We ran GW (G₀W₀@PBE) on tetragonal ordered Sn0.125Ge0.125Si0.75 (#111) (ε_[110] = +0.75%, uniaxial) and found that its calculated Eg is 0.6 eV.
We ran MACE-MPA-0 (machine-learned potential) on HfZr2NbO8 (Pmm2) (-1.6% uniaxial strain along [001]) and found that its elastic strain energy is 2.823 meV per atom and its axial stress under uniaxial loading (tensile positive) is -5.085 GPa.
We ran Stillinger-Weber (force field) on rhombohedral ordered Cd0.8Hg0.2Te (#160) and found that its lowest ω_opt(Γ) (< 0 if imaginary) is 26.90 cm-1.
When hexagonal Ti2Al3C4 (#194) (keeping the Zr2Al3C4 lattice) is calculated with r2SCAN, the average nearest-neighbour interatomic distance is 2.105 angstrom and the mean Ti-site bond distance (CN = 6) is 2.358 angstrom.
We ran LDA on TiVO4 (I-4m2) (+6.75% shear strain between [110] and [001]) and found that its density of states N(E) averaged over approximately EF ± 0.2 eV is 0.582 states/eV per atom, its spin polarisation near the Fermi level is 86.56 %, its highest spin moment of any atom is 0.831 μB, its elastic strain energy is 7.637 meV per atom and its shear stress component is 3.382 GPa.
We ran HSE06 on delafossite CuAlO2 (R-3m) and found that its calculated Eg is 3.3 eV.
When hexagonal La2SSe2 (#187) (+1.2% equibiaxial strain in (10-10)) is calculated with WC, the calculated smallest direct gap is 1.516 eV.
We ran PBE on monoclinic InGa3Al2As6 (#5) (+1.8% shear, axes [001] and [010]) and found that its hole conductivity effective mass (directional harmonic mean) is 0.092 m_e, its elastic strain energy is 1.170 meV per atom and its shear stress component is 0.846 GPa.
When tetragonal ordered Cd0.5Zn2.5As2 (#111) is calculated with PET-OMat-S (machine-learned potential), the mean atomic volume is 22 Å3/atom.
When orthorhombic LiNiSi2 (#63) is calculated with PBE, the enthalpy of formation is -0.3 eV atom⁻¹.
When hexagonal B2NP (#187) is calculated with LDA, the calculated smallest direct gap is 0.360 eV.
When 51R-SiC (#160) (ε_[0001] = +1.5%, uniaxial) is calculated with Tersoff (force field), the elastic strain energy is 3.862 meV per atom and the axial stress under uniaxial loading (tensile positive) is 8.110 GPa.
We ran TPSS on rock-salt TiN and found that its mean atomic volume is 10 Å3/atom. In the lab, it shows a volume of 9.49 Å³/atom (diffraction).
We ran r2SCAN+rVV10 on rhombohedral ordered AlAs0.5Sb0.5 (#160) (+1% equibiaxial strain in (11-20)) and found that its mean atomic volume is 26 Å3/atom.
We ran PET-OMat-S (machine-learned potential) on tetragonal NbP (#109) (+1% biaxial strain parallel to (001), zero out-of-plane strain) and found that its lowest ω_opt(Γ) (< 0 if imaginary) is 174.0 cm-1.
We ran PBE on rhombohedral Sc5Al2N7 (#166) (+1.5% equibiaxial strain in (0001)) and found that its elastic strain energy is 7.062 meV per atom and its half-trace of the in-plane stress tensor (compression negative) is 7.120 GPa.
When rhombohedral ordered NaLiTe0.5Se0.5 (#160) is calculated with PBEsol, the single-crystal elastic constant C33 is 40.83 GPa and the single-crystal elastic constant C44 is 13.15 GPa.
When SnSiC2 (P63mc) (+0.75% uniaxial strain along [11-20]) is calculated with SevenNet-l3i5 (machine-learned potential), the mean atomic volume is 13 Å3/atom.
When trigonal ordered In0.5Ga0.5N (#156) (+0.75% equibiaxial strain in (0001)) is calculated with LDA, the mean atomic volume is 13 Å3/atom.
When TaWAl (P-6m2) is calculated with PBE, the mean atomic volume is 17 Å3/atom.
When monoclinic ordered In0.5Ga0.5As (#8) (ε_[010] = -0.8%, uniaxial) is calculated with PBEsol, the mean atomic volume is 25 Å3/atom.
We ran rSCAN on cubic Sr2PdWO6 (#225) and found that its calculated Eg is 0.0 eV.
When rhombohedral GaSbAs2 (#160) is calculated with LDA (VWN), the density of states N(E) averaged over approximately EF ± 0.2 eV is 0.217 states/eV per atom and the Fermi-surface average of vF is 6.917 10⁵ m/s.
We ran PBEsol on tetragonal RhNiAl2 (#123) (-2.4% equibiaxial strain in (001)) and found that its lowest ω_opt(Γ) (< 0 if imaginary) is 154.0 cm-1.
When hexagonal Si3Sb4 (#176) is calculated with LAK (remark: doubtful: it includes the strain energy of another functional's geometry), the enthalpy of formation is 0.5 eV atom⁻¹.
We ran rev-vdW-DF2 on tetragonal CdSnO2 (#129) (at a pressure of 1 GPa) and found that its hole conductivity effective mass (directional harmonic mean) is 0.771 m_e.
We ran SCAN on ScAlO3 perovskite (+2.4% biaxial strain parallel to (001), zero out-of-plane strain) and found that its calculated smallest direct gap is 5.149 eV.
We ran PET-OMat-S (machine-learned potential) on rhombohedral ordered Ga0.5Sc0.5N (#160) (remark: without LO-TO splitting) and found that its highest Γ-point phonon frequency is 622 cm-1.
When trigonal Mn3PtNi2Sb3 (#156) (-3% equibiaxial strain in (0001)) is calculated with SevenNet-0 (machine-learned potential), the elastic strain energy is 11.64 meV per atom and the half-trace of the in-plane stress tensor (compression negative) is -3.245 GPa.
When trigonal ordered Ge0.25Si0.75O2 (#143) (+1.2% equibiaxial strain in (0001)) is calculated with PBE0@PBE, the calculated Eg is 7.4 eV.
We ran SevenNet-0 (machine-learned potential) on trigonal CoAg2 (#164) (remark: not the ground state; without LO-TO splitting) and found that its highest Γ-point phonon frequency is 199 cm-1.
When ZrSi3C2Ge2 (P3m1) is calculated with rev-vdW-DF2, the mean atomic volume is 15 Å3/atom.